Computed values

| Formula | Space group | System | measured | Theory | Remark | Result |
|---|---|---|---|---|---|---|
| SrZrP$_{2}$O$_{8}$ | C2/m, No. 12 | - | - | MACE-MPA-0 (machine-learned potential) | - | B$_{0}$ 60 GPa |
| Ba$_{2}$CdB$_{2}$O$_{6}$ | C2/m, No. 12 | +2% uniaxial strain along [010] | - | r²SCAN | - | wavenumber of the lowest-lying optical phonon at the Brillouin zone centre (negative if imaginary) 81.68 cm-1; direction-averaged optical dielectric constant 3.371; static refractive index n(0) averaged over directions 1.836 |
| RbNa$_{2}$BiBr$_{6}$ | R3, No. 146 | - | - | r2SCAN+D3(BJ)-ATM | - | effective mass of electrons 1.26 mₑ |
| Rb$_{2}$SnZn$_{2}$Te$_{4}$ | C2/m, No. 12 | - | - | HISS | - | computed minimum direct band gap 1.555 eV; directionally averaged hole effective mass (harmonic mean) 0.654 mₑ |
| CaGeO3 perovskite | Pnma | -2.25% biaxial strain in the (100) plane, other dimensions held | - | GGA-PBEsol | without LO-TO splitting | highest Γ-point phonon frequency 808 cm-1 |
| Ag8B3C | Pm-3m | - | - | PET-OMAD-S (machine-learned potential) | - | B$_{0}$ 136 GPa |
| Ba$_{3}$SiO | Imma, No. 74 | at 4.5 GPa | - | r²SCAN | - | a 7.333 Å; unit-cell edge length b 10.40 Å; lattice parameter c 7.393 Å; crystallographic density D$_{x}$ 5.372 g/cm^3; average nearest-neighbor distance 2.751 Å; shortest center-to-vertex distance in the O coordination polyhedron 2.636 Å |
| Al$_{2}$Cu | C2/m, No. 12 | - | - | DFT-LDA | - | N(E) within ~0.2 eV of E$_{F}$ 0.300 states/eV per atom |
| Sn2SiGe3 | Cm | - | - | GGA-PBEsol | - | wavenumber of the lowest-lying optical phonon at the Brillouin zone centre (negative if imaginary) 58.37 cm-1; isotropic average of the lattice thermal conductivity tensor at 300 K 19.63 W/m-K; mean phonon thermal conductivity κ$_{ph}$ at 300 K, excluding phonon-isotope scattering 21.35 W/m-K |
| Mn2Ni3Cu | P4/mmm | on the lattice of Mn2Pd3Cu | - | DFT-LDA | - | computed band gap 0.00 eV |
| Y$_{3}$MoO$_{6}$ | R$\bar{3}$, No. 148 | - | - | GGA-PBEsol | - | net magnetization 0.30 μ_B/atom |
| Cu$_{2}$VS$_{4}$ | P$\bar{4}$2m, No. 111 | +1.6% biaxial strain in the (001) plane | - | r2SCAN+D3(BJ) | - | wavenumber of the lowest-lying optical phonon at the Brillouin zone centre (negative if imaginary) 82.80 cm-1 |
| InAl4P5 | I-4 | - | - | GGA-PBEsol | without LO-TO splitting | highest Γ-point phonon frequency 436 cm-1 |
| TlSrSCl | R3m | - | - | r²SCAN | - | wavenumber of the lowest-lying optical phonon at the Brillouin zone centre (negative if imaginary) 49.25 cm-1; isotropic average of the lattice thermal conductivity tensor at 300 K 1.458 W/m-K; κ$_{lat}$ ⊥ c at 300 K 1.873 W/m-K; κ$_{L}$,c(300 K) 0.627 W/m-K; mean phonon thermal conductivity κ$_{ph}$ at 300 K, excluding phonon-isotope scattering 1.463 W/m-K |
| Mg$_{2}$HfTiN$_{4}$ | P2/m, No. 10 | +1.5% uniaxial strain along [001] | - | HSE | - | a 5.351 Å; unit-cell edge length b 3.081 Å; lattice parameter c 5.423 Å; crystallographic density D$_{x}$ 6.544 g/cm^3; average nearest-neighbor distance 2.149 Å; shortest center-to-vertex distance in the Mg coordination polyhedron 2.209 Å |
| Hg$_{2}$Zn$_{6}$S$_{5}$Se$_{3}$ | P3m1, No. 156 | - | - | PET-OMat-S (machine-learned potential) | - | wavenumber of the lowest-lying optical phonon at the Brillouin zone centre (negative if imaginary) 18.89 cm-1 |
| Ir$_{6}$Zn$_{3}$ZrAl$_{2}$ | Immm, No. 71 | - | - | r²SCAN | - | N(E) within ~0.4 eV of E$_{F}$ 0.218 states/eV per atom |
| CuAu-ordered GaAlAs$_{2}$ | - | at 2 GPa | - | HSE06@PBE | - | computed band gap 1.88 eV |
| KLaS$_{2}$ | R$\bar{3}$m, No. 166 | - | a = 4.265 Å (X-ray diffraction) | r²SCAN | - | a 4.291 Å; lattice parameter c 21.95 Å; crystallographic density D$_{x}$ 3.445 g/cm^3; average nearest-neighbor distance 3.002 Å; shortest center-to-vertex distance in the S coordination polyhedron 2.916 Å; distance from sulfur to the furthest atom in its first coordination sphere 3.261 Å |
| Au5Ge | C2/m | - | - | HSE | doubtful: it relaxed to a cell whose proportions differ from the given one's by over 8% | computed band gap 0.00 eV |
| Ga2AlN3 | I-4m2 | -0.75% biaxial strain in the (110) plane | - | r²SCAN | - | volume per atom 11.0 Å³/atom |
| La$_{4}$S$_{2}$TeSeH$_{4}$ | C2/m, No. 12 | +2.4% biaxial strain in the (001) plane | - | HSE | - | computed minimum direct band gap 2.896 eV |
| Ti$_{2}$Mo$_{2}$S$_{5}$Te$_{3}$ | P3m1, No. 156 | +2.25% uniaxial strain along [1-100], other dimensions held | - | rVV10 | - | wavenumber of the lowest-lying optical phonon at the Brillouin zone centre (negative if imaginary) 12.72 cm-1 |
| KN$_{3}$ | P4/mmm, No. 123 | - | - | r²SCAN | - | effective mass of electrons 0.71 mₑ |
| Mg$_{2}$Cd$_{5}$STe$_{6}$ | R3m, No. 160 | - | - | GGA-PBEsol | - | wavenumber of the lowest-lying optical phonon at the Brillouin zone centre (negative if imaginary) 16.40 cm-1 |
| NaAgF$_{2}$ | R$\bar{3}$m, No. 166 | - | - | mTASK | - | effective mass of electrons 1.42 mₑ |
| WNbGeSi$_{3}$ | P4/mmm, No. 123 | - | - | MS2 | - | E$_{f}$ -0.26 eV atom⁻¹ |
| Ca$_{5}$MgLa$_{4}$ | P2/m, No. 10 | - | - | GGA-PBEsol | - | average nearest-neighbor distance around Ca (CN = 12) 3.723 Å; average nearest-neighbor distance around Mg (CN = 12) 3.667 Å |
| BaZnInGa$_{2}$ | Imm2, No. 44 | - | - | r2SCAN-L | - | N(E) within ~0.2 eV of E$_{F}$ 0.369 states/eV per atom |
| PbSi2CGe2 | Imm2 | on the lattice of SnSi2CGe2 | - | r²SCAN | without LO-TO splitting | highest Γ-point phonon frequency 511 cm-1 |
| VCu$_{2}$ | Immm, No. 71 | - | - | HSE | - | N(E) within ~0.2 eV of E$_{F}$ 0.256 states/eV per atom; average Fermi velocity 4.613 10⁵ m/s; Hill shear modulus 48.70 GPa; E$_{VRH}$ 133.4 GPa; Poisson's ratio from the Hill-averaged bulk and shear moduli 0.369; polycrystalline longitudinal sound velocity 5.377 km/s |
| α-B | R-3m | at 2.5 GPa | B (phase not stated) at ambient pressure: band gap = 1.44 eV (thermal gap from intrinsic conduction, resistance versus temperature) | WC | - | computed band gap 1.43 eV |